Computed values

## bare NiSi(010), in the setting Pnma, whose b is the shortest axis, Al atom (bonded to 3 C, and to 2 Ni of the surface) of intact adsorbed AlEt3, coverage 0.89 per nm²
r2SCAN ΔSCF on r2SCAN+rVV10 geometries results
remark: not checked against measurements; the thin slab distorts; the surface is metastable, as it has a lower form; at best metastable, as a reacted form is lower
core-level Al 2p3/2 binding-energy shift (relative to Al bonded to 3 C in gaseous AlEt3, after adding the adsorbate-free surface's work function): -1.91 eV
initial-state part of the Al 2p3/2 shift (relative to Al bonded to 3 C in gaseous AlEt3, after adding the adsorbate-free surface's work function): 0.66 eV
final-state (screening) part of the Al 2p3/2 shift (relative to Al bonded to 3 C in gaseous AlEt3, after adding the adsorbate-free surface's work function): -2.57 eV

## IrSi(201) in Pnma, outer planes as cut: Si/Ir/IrSi/IrSi at depths of 0.0/0.4/0.6/1.6 Å, axes: 5.6 × 3.3 × 6.3 Å
optB88-vdW//rev-vdW-DF2 results
remark: not checked against measurements
work function Φ: 4.99 eV
measured: IrSi (Pnma): work function = 5.08 eV (photoemission in UHV)